r2SCAN meta-GGA gives tetragonal EuCu4Sn2 (space group I4/mcm) a compression modulus of 90 GPa.
PET-OMat-S (machine-learned potential) predicts that cubic NbIr2 (space group Fd-3m) has a compression modulus of 271 GPa.
r²SCAN+rVV10 predicts that hexagonal GeSe (space group P63/mmc) (under 2 GPa) has a compression modulus of 69 GPa. In experiments on GeSe (Pnma) at ambient pressure, the bulk modulus is 37.9 GPa.
MACE-MPA-0 (machine-learned potential) predicts that monoclinic Au3GaSbBi (space group P21/m) has a compression modulus of 57 GPa.
PET-OMat-S (machine-learned potential) predicts that hexagonal TiNi5 (space group P63/mmc) has a compression modulus of 186 GPa.
r2SCAN meta-GGA predicts that trigonal Yb2O2Se (space group P-3m1) (under 3 GPa) has a compression modulus of 145 GPa.
MACE-MPA-0 (machine-learned potential) gives orthorhombic LuCo (space group Cmcm) a compression modulus of 79 GPa.
MACE-MPA-0 (machine-learned potential) gives tetragonal YInOTe2 (space group P4/nmm) a compression modulus of 32 GPa.
MEAM (force field) gives hcp Ni (space group P63/mmc) a compression modulus of 187 GPa. Experiment gives Ni (fcc, Fm-3m) a bulk modulus of 180 GPa (approximate value).
rVV10 gives monoclinic NiNb2S4Se2 (space group C2/m) a compression modulus of 43 GPa.
r2SCAN meta-GGA predicts that tetragonal Sc5Bi4S (space group I4/mmm) (at the lattice parameters of Sc5Sb4S) has a compression modulus of 84 GPa.
SevenNet-0 (machine-learned potential) predicts that Ba6InBiSb (space group P-6) has a compression modulus of 20 GPa.
MACE-MPA-0 (machine-learned potential) predicts that RhIrNi2Al4 (space group Pmm2) has a compression modulus of 195 GPa.
DFT (PBEsol) gives Mn3PbGe2 (space group P6/mmm) a compression modulus of 135 GPa.
PET-MAD-S 1.6 (machine-learned potential) predicts that monoclinic CsMgAlP2 (space group C2/m) (remark: doubtful: the cell is unstable against strain in DFT) has a compression modulus of 33 GPa.
optB86b-vdW gives cubic LiLuPtGe (space group F-43m) (at the lattice parameters of LiLuNiGe) a compression modulus of 180 GPa.